Simulation summary

According to LAK, InScPBr (P4mm) (in the unit cell of InScPI) has a calculated VBM–CBM gap of 0.18 eV.
In experiments on unstrained SiO2 (P42/mnm), the optical gap is 8.75 eV (single crystal, 290 K, optical absorption threshold). At the GW (G0W0@PBEsol) level, quartz (SiO2) (P3221) (ε_[0001] = +3%, uniaxial) shows a calculated smallest direct gap of 8.911 eV.
At the vdW-DF2 level, double perovskite Cs2NaInCl6 shows a Voigt-Reuss-Hill Poisson ratio ν_VRH of 0.273, a polycrystalline P-wave velocity of 3.506 km/s, a transverse sound velocity vt of the polycrystalline aggregate of 1.959 km/s and an elastic Debye temperature θD of 205.6 K.
According to PBE0@PBE, InAlPAs (R3m) (-1.5% biaxial (0001) strain at constant perpendicular cell length) has a calculated smallest direct gap of 2.256 eV.